Q: What does LDA give for InSb (P4₂/mnm, tetragonal)?
A: The volume per atom is 35.2 Å3/atom.
When InSb (F-43m) is measured, the volume is 33.85 Å³/atom (diffraction).

Q: What does PBEsol give for Sn₂CdSe₂Te (P3m1, trigonal) (+1.5% equibiaxial strain in (0001))?
A: The volume per atom is 26.8 Å3/atom.